First-principles data

1. tetragonal AlV3 (P4/mmm), Ta substitutional on vanadium (9-fold site), Ta doping level: 8.33%: DFT-r2SCAN cell length a 3.096 Å, c lattice constant 5.863 Å, average bond length at the dopant site (9 nearest neighbors) 2.722 Å, volumetric strain based on volume per atom 2.165 %
2. MnFe3 (P63/mmc), (0001) surface, 7.8 Å film: TM electronic density of states near the Fermi level (within about 0.2 eV) 1.042 states/eV per atom, spin polarization near the Fermi level -63.63 %, largest on-site spin moment 3.881 μB
3. tetragonal Au5YMg4 (P4/mmm), Zn substitutional on Au (site 1 of 3), site fraction 1/20: DFT-r2SCAN average bond length at the dopant site (14 nearest neighbors) 3.037 Å, volumetric strain based on volume per atom 0.015 %
4. LiMnCl3 (R-3): DFT-HSE06 (remark: doubtful) electron effective mass m* 2.20 m_e
5. Mg2BeCdS4 (R3m), In substituting for Cd (site 1 of 2), 1 in 6: DFT-r2SCAN cell length a 3.884 Å, c lattice constant 78.32 Å, average bond length at the dopant site (4 nearest neighbors) 2.615 Å, volumetric strain based on volume per atom 0.490 %
6. orthorhombic Na3AsS4 (Pmn21): DFT (LDA) median optical transition energy E_med 6.249 eV
7. TaMo7W (Imm2): EAM (force field) volume 15.9 Å3/atom
8. tetragonal AlZn4Ti5(101) surface (P4/mmm), 8.3 Å slab: DFT-HSE06 electronic density of states near the Fermi level (within about 0.2 eV) 0.362 states/eV per atom, spin polarization near the Fermi level 4.59 %, largest on-site spin moment 1.488 μB
9. trigonal Nb4Ba5O15 (P-3m1), Sc substitutional on Nb (3-fold site), site fraction 1/4: DFT-r2SCAN theoretical widest gap in the density of states around EF 1.889 eV, theoretical E_LUMO − E_HOMO 0.250 eV [lab value: undoped Nb4Ba5O15 (P-3m1): band gap 3.59 eV (powder, UV-vis diffuse reflectance)]
10. orthorhombic GaScMgS4 (Imma), P substitutional on S (next to 1 Ga, 1 Mg and 2 Sc), site fraction 1/16: DFT-PBEsol (remark: doubtful: the moment doesn't fit the electron count, so bands are partly filled on this k-mesh) total magnetization of the cell 1.111 μB, largest on-site spin moment 0.394 μB
11. triclinic ZrS2IBr (P-1): rev-vdW-DF2 lowest q = 0 optical phonon frequency ν_opt (minus sign if imaginary) 53.98 1/cm
12. Zn2SiO4-I, Al substitutional on Zn (site 1 of 2), site fraction 1/12: DFT-PBEsol theoretical widest gap in the density of states around EF 2.785 eV, theoretical E_LUMO − E_HOMO 0.000 eV [lab value: undoped Zn2SiO4 (willemite, R-3): band gap 5.4 eV]
13. triclinic CdLiBO3(001) surface (P-1), 16.5 Å slab: DFT-PBEsol electron affinity (EA) 3.40 eV
14. AuCu8 (I4/mmm), (110) surface, 10.9 Å film: DFT-HSE06 work function 4.28 eV
15. tetragonal HgBe2CdTe4 (I-42m): DFT-PBEsol directionally averaged hole effective mass (harmonic mean) 0.196 m_e, Voigt–Reuss–Hill shear modulus 22.42 GPa, Hill Young's modulus EH 58.52 GPa, stiffness matrix element C11 67.85 GPa, stiffness matrix element C12 38.69 GPa, stiffness matrix element C13 40.61 GPa
16. Nb2Ir6AlSi3 (I4mm): GAM formation energy from the elements -0.88 eV per atom